Calculated properties

Q: What does DFT (LDA) give for ZrSiTe (P4/nmm) (+0.5% biaxial strain in the (100) plane) (remark: without LO-TO splitting)?
A: The highest zone-center phonon frequency is 339 cm⁻¹.

Task: estimate the DFT (PBE) result for hcp W (remark: without LO-TO splitting).
Answer: highest zone-center phonon frequency 209 cm⁻¹

Task: estimate the DFT (PBE) result for ordered Sn0.125Si0.875C (P3m1) (remark: without LO-TO splitting).
Answer: highest zone-center phonon frequency 918 cm⁻¹

Q: What does DFT (r2SCAN) give for rock-salt ZrC (remark: without LO-TO splitting)?
A: The highest zone-center phonon frequency is 406 cm⁻¹.
In experiments on it, the zone-centre TO phonon is 13 THz (zone-centre optical mode, TO and LO not distinguished).

Task: estimate the MACE-MPA-0 (machine-learned potential) result for Al6P2NAs3 (P31m) (remark: without LO-TO splitting).
Answer: highest zone-center phonon frequency 531 cm⁻¹

Q: What does MACE-MPA-0 (machine-learned potential) give for MgGeZn2O4 (Cm) (remark: without LO-TO splitting)?
A: The highest zone-center phonon frequency is 599 cm⁻¹.

Task: estimate the MACE-MPA-0 (machine-learned potential) result for Au2PbCO (Amm2) (remark: doubtful: it relaxed to a cell whose proportions differ from the given one's by over 8%; without LO-TO splitting).
Answer: highest zone-center phonon frequency 865 cm⁻¹

Q: What does DFT (PBE) give for a 2D sheet of AlCl3 (remark: without LO-TO splitting)?
A: The highest zone-center phonon frequency is 474 cm⁻¹.

Task: estimate the PBE+D3(BJ) result for B2NP (Cmm2) (at 1.5 GPa) (remark: without LO-TO splitting).
Answer: highest zone-center phonon frequency 1251 cm⁻¹

Q: What does AM05 give for PbCu2S2 (I4/mmm) (remark: without LO-TO splitting)?
A: The highest zone-center phonon frequency is 291 cm⁻¹.

Task: estimate the PET-MAD-S 1.6 (machine-learned potential) result for AuScPb2 (Fm-3m) (remark: without LO-TO splitting).
Answer: highest zone-center phonon frequency 105 cm⁻¹

Task: estimate the MACE-MPA-0+D3(BJ) (machine-learned potential) result for LaLuAl2O6 (P4/mmm) (remark: without LO-TO splitting).
Answer: highest zone-center phonon frequency 830 cm⁻¹

Task: estimate the LAK result for zinc-blende GaN (F-43m) (remark: without LO-TO splitting).
Answer: highest zone-center phonon frequency 547 cm⁻¹
As measured, it has a highest zone-centre phonon of 552 cm⁻¹.

Task: estimate the Tersoff (force field) result for Ge2Si (C2/m) (P = 8 GPa) (remark: without LO-TO splitting).
Answer: highest zone-center phonon frequency 555 cm⁻¹

Q: What does DFT (r2SCAN) give for rock-salt TaC (Fm-3m) (remark: without LO-TO splitting)?
A: The highest zone-center phonon frequency is 534 cm⁻¹.

Q: What does PET-OMAD-S (machine-learned potential) give for TeMoO6 (P4mm) (remark: without LO-TO splitting)?
A: The highest zone-center phonon frequency is 919 cm⁻¹.

Q: What does SevenNet-l3i5 (machine-learned potential) give for Cd3CSe (Pmmm) (remark: without LO-TO splitting)?
A: The highest zone-center phonon frequency is 620 cm⁻¹.

Q: What does PBE+D3(BJ) give for 3R-MoSSe (R3m) ((0001) in-plane biaxial strain of +2%) (remark: without LO-TO splitting)?
A: The highest zone-center phonon frequency is 426 cm⁻¹.
Experiment gives MoSSe (Janus 2H-type monolayer, P3m1) a highest zone-centre phonon of 444 cm⁻¹ (monolayer, 10 K, Raman).

Q: What does GFN1-xTB (tight binding) give for ordered In0.5Ga0.5N (P3m1) (remark: without LO-TO splitting)?
A: The highest zone-center phonon frequency is 466 cm⁻¹.

Q: What does MACE-MPA-0 (machine-learned potential) give for TlGaOSe (Pmm2) (remark: without LO-TO splitting)?
A: The highest zone-center phonon frequency is 490 cm⁻¹.

Q: What does PET-MAD-S 1.6 (machine-learned potential) give for ordered Zr0.5Hf0.5O2 (P2/c) (remark: without LO-TO splitting)?
A: The highest zone-center phonon frequency is 783 cm⁻¹.

Q: What does MACE-MPA-0 (machine-learned potential) give for ScAlAs2 (I41/amd) (remark: without LO-TO splitting)?
A: The highest zone-center phonon frequency is 270 cm⁻¹.

Task: estimate the DFT (PBEsol) result for Ru2Ni (P-3m1) (remark: without LO-TO splitting).
Answer: highest zone-center phonon frequency 259 cm⁻¹

Task: estimate the DFT (PBE) result for CsCl (Pm-3m) ((110) in-plane biaxial strain of -4.5%) (remark: without LO-TO splitting).
Answer: highest zone-center phonon frequency 115 cm⁻¹
In experiments on CsCl (Pm-3m), the highest zone-centre phonon is 101 cm⁻¹ (film, far-infrared transmission).

Task: estimate the PET-OMat-S (machine-learned potential) result for GaAlNSb (R3m) (remark: without LO-TO splitting).
Answer: highest zone-center phonon frequency 530 cm⁻¹

Q: What does DFT (PBEsol) give for Fe3In (Pm-3m) (remark: without LO-TO splitting)?
A: The highest zone-center phonon frequency is 273 cm⁻¹.

Q: What does MACE-MPA-0 (machine-learned potential) give for IrRuNi6Si8 (Pm) (remark: without LO-TO splitting)?
A: The highest zone-center phonon frequency is 398 cm⁻¹.

Task: estimate the r²SCAN+D4 result for La2O3 (P-3m1) (+1.2% biaxial strain in the (10-10) plane) (remark: without LO-TO splitting).
Answer: highest zone-center phonon frequency 441 cm⁻¹
In experiments on unstrained La2O3 (P-3m1), the highest zone-centre phonon is 408 cm⁻¹ (single crystal, Raman spectroscopy).

Q: What does MACE-MPA-0 (machine-learned potential) give for CdFe4P4S (I4/mmm) (remark: without LO-TO splitting)?
A: The highest zone-center phonon frequency is 600 cm⁻¹.

Task: estimate the DFT (PBE) result for rhombohedral KNbO3 (+0.5% [11-20] uniaxial strain) (remark: without LO-TO splitting).
Answer: highest zone-center phonon frequency 591 cm⁻¹
When unstrained KNbO3 (R3m) is measured, the highest zone-centre phonon is 600 cm⁻¹ (A1(TO) frequency).

Task: estimate the DFT (PBE) result for ordered In0.5Al0.25Ga0.25P0.75As0.25 (Pmm2) (P = 1 GPa) (remark: without LO-TO splitting).
Answer: highest zone-center phonon frequency 387 cm⁻¹

Q: What does PET-OMat-S (machine-learned potential) give for NiCuZn2 (Pmmm) (-2.4% biaxial strain in the (010) plane) (remark: without LO-TO splitting)?
A: The highest zone-center phonon frequency is 233 cm⁻¹.